Simulation summary

crystal & space group & theory & result & experiment \\
\hline
Gd₃ONTe₂ & Pnma, no. 62 & DFT-r2SCAN & E_form -2.28 eV atom⁻¹ & - \\
A15 Ti₃Sb & - & DFT-r2SCAN & ⟨V_Bader⟩(Ti) 14.2 Å^3; ⟨V_Bader⟩(Sb) 28.8 Å^3 & - \\
V₅Ga₃ & I4/mcm, no. 140 & DFT-r2SCAN & 3d orbital population per V atom (occupied states) 3.9; centre of gravity of the occupied V 3d states with respect to the Fermi energy -1.45 eV; 4s orbital population per Ga atom (occupied states) 1.2; centre of gravity of the occupied Ga 4s states with respect to the Fermi energy -6.99 eV; 4p orbital population per Ga atom (occupied states) 2.6; centre of gravity of the occupied Ga 4p states with respect to the Fermi energy -2.82 eV & - \\
Sr₁₂MgGa₆ & Im-3, no. 204 & DFT-r2SCAN & first-neighbor distance r(Ga–Ga) 2.47 Å; shortest Sr–Ga bond length 3.21 Å; shortest Sr–Mg bond length 4.10 Å & - \\
FrIn₅S₈ & C2/m, no. 12 & DFT-r2SCAN & energy spacing of the two uppermost valence bands 0.03 eV & - \\
Rb₅AgPoO₂ & P4/mmm, no. 123 & r²SCAN+rVV10 & average net Bader charge per Rb atom 0.77 e; average net Bader charge per Ag atom 0.16 e; average net Bader charge per Po atom -1.43 e; average net Bader charge per O atom -1.28 e & - \\
Eu₃Pt₇B₂ & R-3m, no. 166 & DFT-r2SCAN & ε2^inter(3 eV) 11; ε2^inter(5 eV) 6.4 & - \\
K₄Si₂₃ clathrate & - & DFT-r2SCAN & V/N 20.2 Å³/atom & volume 20.24 Å³/atom (diffraction) \\
Zr₆PtBi₂ & P-62m, no. 189 & DFT-r2SCAN & shortest Zr–Pt bond length 2.71 Å; shortest Zr–Bi bond length 3.06 Å & - \\
Cs3Sb2 & C2/c & r²SCAN+rVV10 & ρλ product along the least favorable axis 221 ×10⁻¹⁶ Ω m²; spin polarization P of the electric current -100 % & - \\
Cs₃Pb₂Br₇ & I4/mmm, no. 139 & DFT-HSE06 & calculated bandgap 2.59 eV & - \\
La₄GeAsS₂ & P2/m, no. 10 & r²SCAN+rVV10 & bare intraband plasma frequency ħω_p 3.26 eV; first (lowest) plasmon energy 11.76 eV; solar absorptance of an opaque sample 66 %; fraction of daylight transmitted by a 10-nm-thick film 54 %; hyperbolic bandwidth 0.00 eV; mean interband ε″ (800–2500 nm) 4.5 & - \\